Simulation summary

Formula & Space group & Case & expt. & Method & Remark & Result \\
\hline
RhPd3Ca2Ge2P2 & C2 & - & - & MACE-MPA-0 (machine-learned potential) & - & mean atomic volume 17.8 Å³ per atom \\
FeHfGe & P4/nmm & (001) slab, film thickness 12.4 Å & - & DFT (PBEsol) & - & work function Φ 3.53 eV \\
Co2RuW & P4/mmm & neutral W_{Ru} defect, relative to the pure elements, supercell of 32 atoms & - & DFT-LDA & doubtful: it includes the strain energy of another functional's geometry & formation energy E_f 0.40 eV \\
HZn2BO4 & P2_1 & - & a = 5.731, b = 4.952, c = 6.881 Å (single crystal, 293 K, single-crystal X-ray diffraction, on the paper's own axes) & HSE06 hybrid DFT & - & lattice parameter along the a axis 5.778 angstrom; lattice constant b 4.938 angstrom; lattice parameter c 7.121 angstrom \\